First-principles data

r2SCAN+rVV10 run on Al2CuAgS4 [I-42m], (103)-oriented surface (remark: may be polar) finished: surface formation energy = 0.77 J/m2
HSE06 run on wolframite NbInO4 finished: calculated direct gap E_g^dir = 5.02 eV, calculated E_g^SOC = 4.86 eV, density = 6.26 g cm⁻³, formation energy with respect to competing phases = -43 meV atom⁻¹
r2SCAN+rVV10 run on Zn3MgS4 [P-43m] finished: density = 3.60 g cm⁻³, formation energy with respect to competing phases = 26 meV atom⁻¹, atomization energy per atom = 3.51 eV atom⁻¹
r2SCAN run on Au3LaSi2 [C2/m], (001)-oriented surface finished: surface formation energy = 0.87 J/m2
r2SCAN, for the best-conducting or the mean polarisation run on Ga5MgO8 [F-43m] finished: photon energy at which the interband ε_2 reaches 1 for the best-conducting or the mean polarization = 1.28 eV, lowest plasmon energy (best-conducting or mean polarization) = 1.16 eV
r2SCAN run on V2AgO6 [P-1] finished: maximum local magnetic moment = 0.37 Bohr magnetons, magnetization = 0.00 T, lowest energy among non-FM spin configurations, referenced to FM = -46 meV per magnetic atom
r2SCAN run on Pt3NiSi4 [P21/m] finished: bulk modulus K = 189 GPa
r2SCAN run on Na6OTe2 [P-3m1] finished: density = 3.25 g cm⁻³, formation energy with respect to competing phases = 22 meV atom⁻¹, atomization energy per atom = 2.72 eV atom⁻¹
r2SCAN+rVV10 run on MoTbO4Cl [C2/m] finished: density = 4.90 g cm⁻³, formation energy with respect to competing phases = -43 meV atom⁻¹
Boltzmann equation in r2SCAN+U run on CuCrTeO6 [Pnn2], temperature: 300 (remark: without scattering by electrons or spins) finished: average κ_lat (r2SCAN+U, 300 K) = 17.64 W/m·K, lattice thermal conductivity along the least conductive direction at 300 K (BTE, r2SCAN+U) = 16.24 W/m·K, κ_lat anisotropy ratio (max/min) at 300 K from BTE calculations using r2SCAN with a Hubbard U correction = 1.19
Boltzmann equation in r2SCAN run on MnBiS2Cl [Pnma] finished: relative coherence contribution to the lattice thermal conductivity at 300 K (BTE, r2SCAN) = 15.94 %, mean relative spectral width of the phonon modes at 300 K from Boltzmann transport theory at the r²SCAN level = 4.66 %
PBEsol run on SbSiTe3 [R-3], (0001)-oriented surface finished: valence band maximum below the vacuum level = 4.75 eV
r2SCAN+rVV10 run on In2Te2S [Imm2] finished: net magnetic moment μ = 0.00 μB per atom
r2SCAN run on Cu2CdGeSe2S2 [Pmn21] finished: static dielectric constant ε_0 = 11.8
HSE06 run on CaAs2O6 [P-31m] finished: calculated band-gap energy = 5.71 eV
r2SCAN run on GaInAg2Se4 [I-4] finished: lattice thermal conductivity along the most conductive direction at 300 K (BTE, r2SCAN) = 0.69 W/m·K
r2SCAN+rVV10 run on SbTeS3 [P21/m], (013)-oriented surface (remark: perhaps lowered by a distortion) finished: surface formation energy = 0.10 J/m2
derived from AMSET without the carriers' screening of phonons (r2SCAN's bands fitted to HSE06's, with spin-orbit coupling), and from the phonons' Boltzmann equation (r2SCAN) run on KAs [P212121] finished: peak p-type ZT at 600 K with the lattice thermal conductivity scaled from 300 K = 0.32
r2SCAN+rVV10 run on Y5TeSe4 [C2/m] finished: plasma frequency along the a axis = 3.93 eV, plasma frequency ω_p along b = 4.63 eV, unscreened plasma frequency along c = 4.08 eV, max. eigenvalue of the ω_p tensor = 4.67 eV
r2SCAN, for the best-conducting or the mean polarisation run on Al7Cu16Ho6 [Fm-3m] (remark: above a zero of ε1 at 3.33 eV that is too damped to count) finished: lowest plasmon energy (best-conducting or mean polarization) = 14.92 eV
an independent-particle absorption spectrum (r2SCAN+rVV10, shifted to HSE06's gap) run on AlIn3P4 [P-43m] finished: theoretical maximum solar cell efficiency for a film 30 nm thick = 5.7 %, calculated optical absorption edge minus bandgap = 0.03 eV, birefringence at 589 nm = 0.000, refractive index at 589 nm = 3.37
r2SCAN run on ZrGeO4 [I41/a] (remark: without LO-TO splitting) finished: ω_max(Γ) = 785 1/cm [expt.: highest zone-centre phonon = 802 cm⁻¹ (powder, Raman spectroscopy)]
Boltzmann equation in r2SCAN run on CsGdS4 [P4/nbm] finished: relative coherence contribution to the lattice thermal conductivity at 300 K (BTE, r2SCAN) = 5.00 %, r2SCAN average phonon linewidth-to-frequency ratio at 300 K = 2.0 %
Boltzmann equation in r2SCAN run on AlBiTeO6 [P312] finished: relative coherence contribution to the lattice thermal conductivity at 300 K (BTE, r2SCAN) = 2.92 %, lattice thermal conductivity anisotropy ratio κ_max/κ_min at 300 K (BTE, r2SCAN) = 1.39, minimum principal component of κ_ph(300 K) from the BTE at the r²SCAN level = 5.35 W/m·K, mean relative spectral width of the phonon modes at 300 K from Boltzmann transport theory at the r²SCAN level = 1.20 %, isotropic average of the lattice thermal conductivity at 300 K at the r2SCAN level = 6.73 W/m·K